{"formula": "LiMgCd2BeInS6", "sg": "P2/m", "xc": "HSE06", "calculated least direct gap [eV]": 2.89, "calculated band gap with spin-orbit coupling [eV]": 2.86}
{"formula": "Ac2GaN3", "sg": "Cmc2_1, No. 36", "xc": "HSE06", "calculated least direct gap [eV]": 1.61, "calculated band gap with spin-orbit coupling [eV]": 1.19}
{"formula": "ZnPSe2S", "sg": "C2/m", "xc": "HSE06", "calculated least direct gap [eV]": 2.88, "density [g/cm³]": 3.84, "energy above competing phases [meV/atom]": 11}
{"formula": "9R-silicon carbide", "xc": "r2SCAN", "calculated least direct gap [eV]": 3.84, "lab value": "SiC (3C, F-43m): smallest direct gap = 6.0 eV (298 K)"}
{"formula": "Hf2O(AsO4)2", "sg": "C2/m, No. 12", "xc": "HSE06", "calculated least direct gap [eV]": 6.35, "calculated band gap with spin-orbit coupling [eV]": 6.28}
{"formula": "SiO(SO4)", "sg": "C2/c", "xc": "HSE06", "calculated least direct gap [eV]": 7.52}
{"formula": "Ba8Bi8AtCl39", "sg": "P1", "xc": "HSEsol", "calculated least direct gap [eV]": 3.17, "density [g/cm³]": 3.87, "energy above competing phases [meV/atom]": 72}
{"formula": "AuInO2", "sg": "R-3m, No. 166", "xc": "HSE06", "calculated least direct gap [eV]": 2.47, "calculated band gap with spin-orbit coupling [eV]": 0.95}
{"formula": "Nb2MoO8", "sg": "Cm, No. 8", "xc": "HSE06", "calculated least direct gap [eV]": 3.82}
{"formula": "Li2HfTe3", "sg": "C2/m, No. 12", "xc": "HSE06", "calculated least direct gap [eV]": 1.25}
{"formula": "GeSi5N8", "sg": "Pm", "xc": "r2SCAN", "calculated least direct gap [eV]": 4.81}
{"formula": "GaAl5O9", "sg": "C2/m, No. 12", "xc": "HSE06", "calculated least direct gap [eV]": 6.16}
{"formula": "Ca2SnTe3", "sg": "Immm", "xc": "HSE06", "calculated least direct gap [eV]": 1.63, "calculated band gap with spin-orbit coupling [eV]": 1.50}
{"formula": "YMgAgAs2", "sg": "P3m1, No. 156", "xc": "r²SCAN+rVV10", "calculated least direct gap [eV]": 1.44}
{"formula": "Ca8Sn2Te9", "sg": "R-3m", "xc": "HSE06", "calculated least direct gap [eV]": 0.56, "calculated band gap with spin-orbit coupling [eV]": 0.31}
{"formula": "CaBe8C3N2", "sg": "P-3m1, No. 164", "xc": "HSE06", "calculated least direct gap [eV]": 3.00}
{"formula": "indium monosulfide", "sg": "Pnnm, No. 58", "xc": "HSE06", "calculated least direct gap [eV]": 2.65, "calculated band gap with spin-orbit coupling [eV]": 2.53, "density [g/cm³]": 4.77, "energy above competing phases [meV/atom]": 18, "lab value": "smallest direct gap = 2.58 eV (orthorhombic, single crystal, 10 K, optical absorption), band gap = 2.07 eV (orthorhombic, 4.2 K), density = 5.18 g/cm³"}
{"formula": "Li2BeSi2Te2Se4", "sg": "Fdd2, No. 43", "xc": "r²SCANh", "calculated least direct gap [eV]": 2.99, "calculated band gap with spin-orbit coupling [eV]": 2.72, "density [g/cm³]": 4.03, "energy above competing phases [meV/atom]": 30}
{"formula": "red zinc diphosphide", "xc": "HSE06", "calculated least direct gap [eV]": 2.25, "lab value": "smallest direct gap = 2.46 eV (at an unstated temperature)"}
{"formula": "copper aluminum disulfide", "sg": "P-4m2, No. 115", "xc": "HSE06", "calculated least direct gap [eV]": 2.80, "lab value": "CuAlS2 (I-42d): band gap = 3.4 eV"}
{"formula": "β-NaFeO2-type zinc germanium nitride", "xc": "HSE06", "calculated least direct gap [eV]": 3.25, "calculated band gap with spin-orbit coupling [eV]": 3.25, "lab value": "band gap = 3.2 eV (powder, diffuse reflectance at room temperature), band gap = 3.3 eV (orthorhombic, direct)"}
{"formula": "Na2AuTaO4", "sg": "C2/c, No. 15", "xc": "HSE06", "calculated least direct gap [eV]": 3.18, "calculated band gap with spin-orbit coupling [eV]": 2.90, "density [g/cm³]": 7.57, "energy above competing phases [meV/atom]": 52}
{"formula": "La2FeAlO6", "sg": "R32, No. 155", "xc": "r2SCAN", "calculated least direct gap [eV]": 2.07}
{"formula": "RbCrGeSe2S2", "sg": "R3", "xc": "HSE06", "calculated least direct gap [eV]": 1.95, "calculated band gap with spin-orbit coupling [eV]": 1.55}
{"formula": "zinc cyanamide", "sg": "I-42d, No. 122", "xc": "HSE06", "calculated least direct gap [eV]": 5.34}
{"formula": "Ba2La2O5", "sg": "P-3m1, No. 164", "xc": "HSE06", "calculated least direct gap [eV]": 4.07}
{"formula": "In2VO4(AsO4)", "sg": "Amm2", "xc": "B3LYP", "calculated least direct gap [eV]": 4.32, "density [g/cm³]": 4.82, "energy above competing phases [meV/atom]": 3}
{"formula": "ZrSeS", "sg": "P-3m1, No. 164", "xc": "HSE06", "calculated least direct gap [eV]": 1.47, "calculated band gap with spin-orbit coupling [eV]": 0.79, "lab value": "band gap = 1.46 eV (single crystal, n-type, approximate)"}
{"formula": "tin niobate", "sg": "C2/c, No. 15", "xc": "HSE06", "calculated least direct gap [eV]": 2.57, "calculated band gap with spin-orbit coupling [eV]": 2.45, "lab value": "optical gap = 2.3 eV (powder, diffuse reflectance)"}
{"formula": "B1 calcium polonide", "xc": "HSE06", "calculated least direct gap [eV]": 2.41, "calculated band gap with spin-orbit coupling [eV]": 1.26, "density [g/cm³]": 5.92, "energy above competing phases [meV/atom]": -453, "lab value": "density = 6.04 g/cm³ (halite type)"}
{"formula": "Gd2Pt2O7", "sg": "Fd-3m, No. 227", "xc": "BEEF-vdW", "calculated least direct gap [eV]": 1.64}
{"formula": "Cs4Na3CaBiTe3", "sg": "C2/m, No. 12", "xc": "HSE06+D3", "calculated least direct gap [eV]": 2.07, "calculated band gap with spin-orbit coupling [eV]": 1.69, "density [g/cm³]": 4.43, "energy above competing phases [meV/atom]": 14}